DFT results

compound & space group & case & theory & remark & result & experiment \\
\hline
LiPdGa$_2$ & Pm$\bar{3}$m & - & AM05 & - & D(E) averaged from about 0.4 eV below to about 0.4 eV above E$_F$ 0.309 states/eV per atom & - \\
L12 LaSn$_3$ & Pm$\bar{3}$m & - & r2SCAN & - & D(E) averaged from about 0.4 eV below to about 0.4 eV above E$_F$ 0.521 states/eV per atom & - \\
Sn5Cu3O8 & P4mm & -2.25% biaxial strain in the (001) plane & rev-vdW-DF2 & - & D(E) averaged from about 0.4 eV below to about 0.4 eV above E$_F$ 0.242 states/eV per atom; strain energy per atom 11.16 meV per atom; ⟨σ$_∥$⟩ (tension positive) -4.748 GPa & - \\
Mo3Ru3Al5 & Cm & +2.4% biaxial strain in the (001) plane & SCAN & - & D(E) averaged from about 0.4 eV below to about 0.4 eV above E$_F$ 0.680 states/eV per atom & - \\
Ni & I4/mmm & - & rSCAN & doubtful & D(E) averaged from about 0.4 eV below to about 0.4 eV above E$_F$ 1.972 states/eV per atom & - \\
CrSb$_2$ & Fdd2 & +3% biaxial strain in the (010) plane & PBE & - & D(E) averaged from about 0.4 eV below to about 0.4 eV above E$_F$ 0.343 states/eV per atom; maximum site-projected spin moment 2.749 μB; strain energy per atom 18.01 meV per atom; ⟨σ$_∥$⟩ (tension positive) 3.974 GPa & unstrained CrSb2 (Pnnm): ordered moment 1.94 μB (for Cr, by neutron diffraction) \\
GeMoO$_5$ & Pmn2$_1$ & -1.5% uniaxial strain along [010] & LDA & - & D(E) averaged from about 0.4 eV below to about 0.4 eV above E$_F$ 0.138 states/eV per atom & - \\
Sr2HfRuO6 & P4/mbm & - & PBE & - & D(E) averaged from about 0.4 eV below to about 0.4 eV above E$_F$ 0.363 states/eV per atom & - \\
RuTiV$_2$O$_8$ & Cm & on the lattice of HfTiV2O8 & PBEsol & - & D(E) averaged from about 0.4 eV below to about 0.4 eV above E$_F$ 0.329 states/eV per atom; DOS spin polarization near E$_F$ 26.87 %; maximum site-projected spin moment 0.267 μB & - \\
Re$_2$MoO$_9$ & P4/mmm & - & PBE & - & D(E) averaged from about 0.4 eV below to about 0.4 eV above E$_F$ 0.174 states/eV per atom & - \\
ScMn6Sn6 & P6/mmm & spins alternating (10-11) planes & optB86b-vdW & - & D(E) averaged from about 0.4 eV below to about 0.4 eV above E$_F$ 0.936 states/eV per atom; maximum site-projected spin moment 2.659 μB & ScMn6Sn6 (P6/mmm): ordered moment 2.15 μB (for Mn, roughly, at 2 K, by neutron diffraction) \\
Sc$_3$Fe$_2$Si$_3$ & Cmcm & - & LDA & - & D(E) averaged from about 0.4 eV below to about 0.4 eV above E$_F$ 0.642 states/eV per atom & - \\
Mn$_2$CoAuP$_2$ & Pmn2$_1$ & - & PW91 & - & D(E) averaged from about 0.4 eV below to about 0.4 eV above E$_F$ 0.699 states/eV per atom; DOS spin polarization near E$_F$ -7.87 %; maximum site-projected spin moment 3.376 μB & - \\
Hf$_3$NbO$_8$ & Amm2 & +0.75% biaxial strain in the (001) plane & PBE & doubtful & D(E) averaged from about 0.4 eV below to about 0.4 eV above E$_F$ 0.300 states/eV per atom & - \\
ordered Ge$_{0.5}$Si$_{4.5}$C & Cm & +3% biaxial strain in the (010) plane & AM05 & - & D(E) averaged from about 0.4 eV below to about 0.4 eV above E$_F$ 0.138 states/eV per atom & - \\
LuScNi$_4$O$_8$ & C2/m & - & PBEsol & - & D(E) averaged from about 0.4 eV below to about 0.4 eV above E$_F$ 0.394 states/eV per atom & - \\